Task: estimate the HSE06@PBE result for a (11-20)-oriented Mg$_2$PCl surface in P-6m2 (11.2-Å-thick slab).
Answer: theoretical E$_{gap}$ 2.37 eV

Q: What does DFT (r2SCAN) give for a (110)-oriented ordered Mg$_{0.6}$Zn$_{0.4}$O surface in I4/mmm (4.3-Å-thick slab)?
A: The theoretical E$_{gap}$ is 2.61 eV.

Experiment gives WMoS4 (alloy, P63/mmc) a band gap of 1.4 eV (photoluminescence at ambient conditions).
Task: estimate the TPSS result for WMoS4 in C2/m.
Answer: theoretical E$_{gap}$ 0.82 eV

Q: What does DFT (r2SCAN) give for La$_2$Pt$_2$BiSb in P-4m2?
A: The theoretical E$_{gap}$ is 0.00 eV.

Q: What does HSE06@PBE give for K3S2O in P3?
A: The theoretical E$_{gap}$ is 2.73 eV.

Q: What does DFT (PBEsol) give for ordered Ge$_{0.25}$Si$_{0.75}$O$_2$ in P3?
A: The theoretical E$_{gap}$ is 4.57 eV.

Experimentally, bulk GeCrTe3 (R-3) has a band gap of 0.6 eV (indirect, approximate).
Task: estimate the hybrid DFT (HSE06) result for a 2D form of GeCrTe$_3$ in R-3 (2 monolayers).
Answer: theoretical E$_{gap}$ 0.93 eV

Task: estimate the r2SCAN+D3(BJ) result for ordered Cd$_{0.5}$Zn$_{0.5}$Te in R3m.
Answer: theoretical E$_{gap}$ 1.11 eV

Task: estimate the DFT (PBEsol) result for a (110)-oriented sodium carbide surface in I4$_1$/acd (4.8-Å-thick slab).
Answer: theoretical E$_{gap}$ 3.81 eV

Task: estimate the rSCAN result for a (001)-oriented FeSi-type RhSn surface (7.6-Å-thick slab).
Answer: theoretical E$_{gap}$ 0.00 eV

Q: What does rev-vdW-DF2 give for a nanosheet of FeCoTe2 in No. 115 (2 layers) (remark: doubtful)?
A: The theoretical E$_{gap}$ is 0.00 eV.

Task: estimate the DFT (PBE) result for ordered Hf$_{1.5}$Zr$_{0.5}$Au$_3$In$_3$ in I-42m.
Answer: theoretical E$_{gap}$ 0.00 eV

When InSe (R3m) is measured, the band gap is 1.67 eV (nanostructure, 3 layers, 300 K, Photoluminescence).
Q: What does hybrid DFT (HSE06) give for a 2D form of monoclinic indium monoselenide in C2/m (2 monolayers)?
A: The theoretical E$_{gap}$ is 2.20 eV.

Measurements on InTe (P63/mmc) find a band gap of 1.8 eV (film, 2 layers, scanning tunnelling spectroscopy).
Q: What does HSE06@PBE give for a 2D form of indium monotelluride in P-6m2 (layer number N = 1)?
A: The theoretical E$_{gap}$ is 2.18 eV.

Task: estimate the DFT (PBEsol) result for Hf$_3$Si$_3$N$_8$ in P-6.
Answer: theoretical E$_{gap}$ 2.14 eV

In experiments on bulk Ga0.25Al0.75As (alloy, F-43m), the band gap is 2.0 eV (300 K, indirect, Schottky barrier photoresponse).
Task: estimate the DFT (LDA) result for a (11-20)-oriented ordered Ga$_{0.25}$Al$_{0.75}$As surface in R3m (10.0-Å-thick slab).
Answer: theoretical E$_{gap}$ 0.68 eV